At the rev-vdW-DF2 level, LiHf₃Se₆ in P3̄m1 shows an elongation ratio of the Wulff shape of 1, a flatness of the crystal's equilibrium form of 3.66, a fraction of the Wulff shape covered by the predominant {hkl} family of 62 %, an area-averaged γ of the equilibrium crystal shape (ECS) of 0.37 J m-2, a ΔE_f (5 nm particle) of -1.253 eV atom⁻¹ and an ECS sphericity of 0.70. According to HSE06 hybrid DFT, Rb2PdF5 in P4/mmm has a calculated minimum direct energy gap of 2.99 eV. According to rev-vdW-DF2, SbSiTe3 in R-3 has a density of 5.49 g/cm^3 and a decomposition energy ΔE_d (compound minus competing phases) of -29 meV/atom. At the r2SCAN+rVV10 level, the (11-1) surface of KNa3Ga4Se6 in C2/m shows a surface energy of 0.55 J m-2. At the r2SCAN+rVV10 level, (NO₂)₈Rh(AsF₆)₇F₆ in P1̄ shows a shear elastic modulus of 12 GPa and an E of 31 GPa. According to r2SCAN+U, Sr₂CrNpO₆ in C2/m has a density of 6.92 g/cm^3. At the r2SCAN meta-GGA level, Zr3Mn4Si4 in Immm shows a formation energy from the elements of -0.66 eV atom⁻¹. At the HSE06 hybrid DFT level, Cs₈K₈Pb₁₅PdCl₄₈ in P1 shows a calculated energy gap of 1.81 eV. At the HSE06 with spin-orbit coupling where it matters, at 300 K level, CaBe₂N₂ in I4/mcm shows a valence-band DOS effective mass m_d* from HSE06 of 4.52 m_e. At the RPBE level, the (210) surface of LaZn11 in I41/amd (remark: relaxed again to a volume 8% larger than its try's) shows an E_ads(Cl) from RPBE of -1.61 eV, an OH adsorption energy using the revised PBE functional of Hammer, Hansen and Nørskov of -1.04 eV and a RPBE-calculated ΔE_ads(Cl) − ΔE_ads(OH) of -0.572 eV. At the r2SCAN meta-GGA level, BaHf7AsO16 in P1 shows a formation energy from the elements of -3.44 eV atom⁻¹. According to r2SCAN+rVV10, the (010) surface of K2Ag2SnTe4 in Fmm2 has a surface energy of 0.26 J m-2. At the r2SCAN meta-GGA level, melilite-type Ho₂Be₂SiO₇ shows a hydrogenic donor binding energy of 106.39 meV, an effective donor Bohr radius a_D of 6.6 Å and an ε_static (point-charge screening) of 10.6. At the r2SCAN+rVV10 level, the (40-1) surface of Cu2TiTe3 in C2/m shows a surface energy of 0.39 J m-2. At the DFT (PBEsol) level, ScGaO₃ in C2/m shows a magnetization M of 0.00 μ_B/atom. At the HSE06 hybrid DFT level, RbTbSe₂ in R3̄m (remark: 4f levels left out) shows a calculated minimum direct energy gap of 3.50 eV. At the DD-RSH-CAM with spin-orbit coupling level, Ga₂TeSe₂ in I4₁md shows a calculated energy gap of 2.76 eV. According to r2SCAN meta-GGA, AgAs₂ in C2/c has a cell volume per atom of 21.8 A^3/atom. According to r2SCAN meta-GGA, a HfMnSi(210) slab in Pnma has a work function φ of 4.43 eV. At the the study of doping limits (r2SCAN, against HSE06's band edges) level, GaAl₂N₃ in Cm shows an n-type doping limit below the conduction band minimum of -0.17 eV, a p-type doping limit above the VBM of 0.42 eV and a lower of the two doping limits, each measured into the gap from its band edge of -0.17 eV. At the r2SCAN+rVV10 level, lead sulfide in Pnma shows a cell volume per atom of 26.2 A^3/atom. Measurements on PbS (Fm-3m) find a volume of 25.98 Å³/atom (200 K, diffraction). At the r2SCAN+rVV10 level, Pb3Bi2Po2S4 in R-3m shows a cell volume per atom of 29.2 A^3/atom. According to r2SCAN meta-GGA, Zr2AuBe2 in P4/mbm has a formation energy from the elements of -0.45 eV atom⁻¹. According to r2SCAN meta-GGA, K₂ZnSiO₄ in Pca2₁ has a compression modulus of 69 GPa. At the r2SCAN+rVV10 level, the (021) surface of Th3RuTe2 in C2/m shows a surface energy of 1.09 J m-2. According to r2SCAN meta-GGA, Ta₄Nb₄Ru in C2/m has a compression modulus of 206 GPa. At the r2SCAN+U level, Lu₂₄Cu₂₃AlO₇₂ in P1̄ shows a density of 8.75 g/cm^3 and a decomposition energy ΔE_d (compound minus competing phases) of 75 meV/atom. According to r2SCAN+D4, Sb₂AsS₂ in C2/m (metal: Li, role: anode) has a mean discharge potential against lithium with a lower cut-off of 0.05 V of 1.32 V, a capacity for lithium uptake on discharge to 0.05 V of 911 mAh/g and a volumetric change when discharged against lithium to a 0.05 V cut-off of 152 %. According to r2SCAN+rVV10, ordered BeGe₀.₅Si₀.₅N₂ in I4̄ has a cell volume per atom of 8.7 A^3/atom. According to HSE06 hybrid DFT, Sr3Nd4O9 in Cc (remark: 4f levels left out) has a calculated energy gap of 5.40 eV. According to r2SCAN meta-GGA, Er₂Cu₃Si in Pmm2 has a shear elastic modulus of 43 GPa and an E of 113 GPa. According to r2SCAN meta-GGA, wolframite-type scandium niobate in P2/c has a compression modulus of 180 GPa.